First-principles data

## orthorhombic YLaO3
r2SCAN results
cell length a: 6.089 Å
lattice constant b: 8.527 Å
cell length c: 5.884 Å
observed: a = 5.89, b = 6.086, c = 8.511 Å (orthorhombic perovskite, Pbnm setting, on the paper's own axes)

## monoclinic WMgO4, gold at the magnesium position, 1 in 4
HSE06 results
remark: doubtful
total spin moment ms of the cell: 0.252 Bohr magnetons
max. atomic spin moment ms: 0.160 Bohr magnetons

## GaZnMn2 (P4/mmm)
PBEsol results
near-Fermi-level density of states (DOS, window half-width ≈ 0.4 eV): 0.577 states/eV per atom
spin polarization P close to the Fermi level: -27.82 %
max. atomic spin moment ms: 2.644 Bohr magnetons

## (001) BeP2 surface (P2_1/c), 10.3 Å film
PBEsol+D3(BJ) results
IP: 5.3 eV

## Pd2Se3 (Cmcm), freestanding sheet, 3 layers
HSE06+D3 results
IP: 5.5 eV

## IrCo3Ni2 (P3m1), (11-20) surface, 3.8 Å film
HSE06 results
remark: doubtful: it includes the strain energy of another functional's geometry
surface energy γ: 1.9 J m-2

## Hf2Ge (I4/mcm), Sc substituting for Hf, 1 in 16
r2SCAN results
cell length a: 6.605 Å
cell length c: 5.272 Å
average of the 15 shortest interatomic distances from the doping site: 3.211 Å
ΔV_atom/V_atom: 0.431 %

## LaNiGe (P4/nmm), (100) surface, 6.3 Å film
BLYP results
work function Φ: 2.0 eV

## Cs2GeSe4 (P-1), neutral selenium monovacancy (site 1 of 3), 28-atom cell
HSE06 results
calculated largest energy gap near the Fermi level: 2.430 eV
calculated energy separation between the highest filled and lowest empty states: 2.430 eV

## TaNaBr6 (C2/m), freestanding sheet, 1 layer
SG4 results
remark: doubtful: it includes the strain energy of another functional's geometry
enthalpy of formation: -1.1 eV per atom

## ordered Ta1.5Nb0.5O5 (Cm), nitrogen at the oxygen position (site 8 of 8), 10% N
PBE0 results
calculated largest energy gap near the Fermi level: 3.385 eV
calculated energy separation between the highest filled and lowest empty states: 3.385 eV
total spin moment ms of the cell: 1 Bohr magnetons
max. atomic spin moment ms: 0.607 Bohr magnetons

## MoNbS3Se (Pm)
r²SCAN+D3(BJ) results
average interlayer spacing: 6.094 Å